First-principles data

trigonal In2S3 (P-3m1), (0001)-plane biaxial strain: +2%, cell clamped out of plane by GLLB-SC → calculated band gap E_g 1.44 eV; vs expt.: In2S3 (γ, P-3m1): optical gap 1.88 eV (300 K, As-doped, absorption)
ordered Zn0.75Cd0.25S0.5Se0.25Te0.25 (Cm) by r²SCAN+D4 → calculated band gap E_g 0.92 eV
Ag2Sc (I4/mmm) by r2SCAN meta-GGA → calculated band gap E_g 0.00 eV
Ta (Im-3m), +2% isotropic strain within the (001) plane by r2SCAN meta-GGA → calculated band gap E_g 0.00 eV; vs expt.: unstrained Ta (Im-3m): band gap 0 eV (a metal, no gap)
ordered Mg0.5Cd0.5SnO3 (R3), +3% isotropic strain within the (0001) plane by HSE06@PBE → calculated band gap E_g 2.70 eV
ZnSiN2 (P-6m2) by PBE+D3+SOC → calculated band gap E_g 0.00 eV
Sc2Ge2Te5 (P-3m1), P-3m1-type order, 14% pairs of dissimilar atoms by LAK → calculated band gap E_g 0.00 eV
SnGeSi2O8 (Imm2), at 10 GPa by DFT (PBEsol) → calculated band gap E_g 2.97 eV
ordered Zr0.5Ti0.5O2 (Cmmm), +2% isotropic strain within the (001) plane by HSE06 hybrid DFT → calculated band gap E_g 3.54 eV; vs expt.: unstrained Zr0.5Ti0.5O2 (alloy, Pbcn): band gap 3.65 eV (diffuse reflectance at room temperature)
PtVS4 (P2/m), P = 0.5 GPa by DFT (PBE) → calculated band gap E_g 0.00 eV
ordered Hf0.5Ti0.5O2 (R-3m) by HSE06 hybrid DFT → calculated band gap E_g 2.99 eV; vs expt.: Hf0.5Ti0.5O2 (orthorhombic, Pbcn): optical gap 3.42 eV (film, annealed, indirect allowed transition, XPS Hf:Ti 0.38:0.62, optical absorption)
ordered MoS1.5Se0.5 (Pmm2), (010)-plane biaxial strain: +3.6%, cell clamped out of plane by PBE+D3(BJ) → calculated band gap E_g 0.25 eV; vs expt.: MoS1.5Se0.5 (alloy, P63/mmc): optical gap 1.79 eV (1 layer, photoluminescence)
NbW3Mo2 (Amm2), +1.5% uniaxial strain along [010] by DFT (PBEsol) → calculated band gap E_g 0.00 eV
ordered Ga0.5Al0.5 (R-3m), -3% isotropic strain within the (10-10) plane by DFT-LDA → calculated band gap E_g 0.00 eV
InNi2Sb (Pmn21) by DFT-LDA → calculated band gap E_g 0.00 eV
gahnite (Al2ZnO4), +2.25% strain along [111], no Poisson relaxation by HSE06@PBE → calculated band gap E_g 5.64 eV